Computed values

Crystal; Space group; System; Functional; Result; experiment
BaAgO2; P42/mmc; -; r²SCAN; volume 17.5 Å3/atom; -
NaZn3ScO5; P3m1; -; HSE06; "theoretical smallest direct band-gap energy Eg,dir 3.30 eV; mass per unit volume 4.82 g cm⁻³; energy relative to the most stable decomposition products 15 meV atom⁻¹"; -
half-Heusler HfIrSb; F-43m; temperature: 300, carriers: electrons, doping: 19; r²SCAN; "deformation potential Ξ of the conduction band 7.4 eV; clamped-ion permittivity ε∞ used for AMSET transport calculations 14.3; DC dielectric constant specified in the AMSET settings 20.1; effective polar-mode energy Epo 25 meV; longitudinal modulus used as AMSET input 274 GPa"; -
Ca2Pd3Cd; R-3m, no. 166; -; r²SCAN; theoretical band gap 0.00 eV; -
Ba2Au2GeSi; P-6m2, no. 187; -; r²SCAN; "mass per unit volume 7.68 g cm⁻³; energy relative to the most stable decomposition products 46 meV atom⁻¹; atomization energy per atom 3.93 eV/atom; density of states at the Fermi energy 0.69 per eV per atom"; -
Li2CoO2F; Cm, no. 8; -; r2SCAN+U; magnetic moment 0.00 Bohr magnetons per atom; -
YZnSbTe; R3m, no. 160; -; r2SCAN+rVV10; volume 30.6 Å3/atom; -
CaAl2Sb2O7; R32, no. 155; -; r²SCAN; "mass per unit volume 4.10 g cm⁻³; energy relative to the most stable decomposition products 53 meV atom⁻¹; atomization energy per atom 5.36 eV/atom"; -
LiGeBr3; Pnma, no. 62; -; r²SCAN; ε_inf 4.42; -
ZrNiGe half-Heusler; -; temperature: 300; Boltzmann equation in r2SCAN; average lattice thermal conductivity at room temperature (r2SCAN) 20.2 W/(m K); -
CaRu2As2; I4/mmm, no. 139; -; r²SCAN; volume 18.1 Å3/atom; -
Th2Zn17; R-3m, no. 166; -; r2SCAN, from the optical spectrum; Drude plasma frequency 3.96 eV; -
rock-salt hafnium nitride; Fm-3m, no. 225; -; r²SCAN; electron-phonon resistivity at 300 K 15.7 μΩ cm; resistivity = 33 μΩ cm (fcc)
shandite-type Ni3Sn2S2; -; -; r²SCAN; "mass per unit volume 6.95 g cm⁻³; energy relative to the most stable decomposition products 0 meV atom⁻¹; atomization energy per atom 4.16 eV/atom; density of states at the Fermi energy 0.40 per eV per atom"; density = 6.97 g/cm³ (rhombohedral, calculated from X-ray cell)
BaPbMo2O8; I-4; -; r²SCAN; volume 15.8 Å3/atom; -
α-MgCl2; R-3m; -; r²SCAN; electron effective mass m* 0.39 mₑ; -
RbIrSi; P4/nmm, no. 129; -; r²SCAN; formation energy per atom -0.48 eV/atom; -
Ti3RhB4; Pmmm, no. 47; -; r²SCAN; formation energy per atom -1.03 eV/atom; -
RbZr2(AsO4)3; R-3c; -; r²SCAN; "mass per unit volume 3.83 g cm⁻³; energy relative to the most stable decomposition products -40 meV atom⁻¹; atomization energy per atom 5.33 eV/atom"; -
Ni2InSb; P-6m2, no. 187; -; r²SCAN; theoretical band gap 0.00 eV; -
BaTaO3F; Cmc2_1, no. 36; -; r²SCAN; magnetic moment 0.00 Bohr magnetons per atom; -
BaGeP2Se6; P2_1, no. 4; -; r2SCAN+rVV10; volume 27.2 Å3/atom; -
Ta2O3I4; C2/m; -; r2SCAN+rVV10; volume 27.3 Å3/atom; -
ZnPoF6; R-3; -; r²SCAN; magnetic moment 0.00 Bohr magnetons per atom; -
YMoB4; Cmmm, no. 65; -; r²SCAN; volume 10.6 Å3/atom; YMoB4 (Pbam): volume = 10.51 Å³/atom (diffraction)
SrRh2Sb2; I4/mmm, no. 139; -; PBEsol; formation energy per atom -0.65 eV/atom; -
Cs3BiTeO6; R3m; -; HSE06 with spin-orbit coupling; "HSE06 overall share of conduction-band-edge spins along a single axis 50 %; direct–fundamental bandgap difference ΔEg in HSE06 with SOC 0.01 eV; HSE06 VBM valley splitting 0.000 meV"; -
layered perovskite lanthanum dititanate; P2_1, no. 4; -; r²SCAN; magnetic moment 0.00 Bohr magnetons per atom; -
Ba2PBr; R-3m, no. 166; -; r2SCAN+rVV10; "mass per unit volume 4.35 g cm⁻³; energy relative to the most stable decomposition products -63 meV atom⁻¹; atomization energy per atom 4.22 eV/atom"; density = 4.33 g/cm³ (anti-α-NaFeO2 type)
chalcopyrite silver aluminum sulfide; I-42d, no. 122; -; HSE06+D3; volume 20.5 Å3/atom; volume = 20.80 Å³/atom (diffraction)
KCu2S2; P-3m1, no. 164; -; PBEsol; electron-phonon resistivity at 300 K 39.4 μΩ cm; -
Li3BeAsS; P4/nmm; -; HSE06; theoretical smallest direct band-gap energy Eg,dir 1.95 eV; -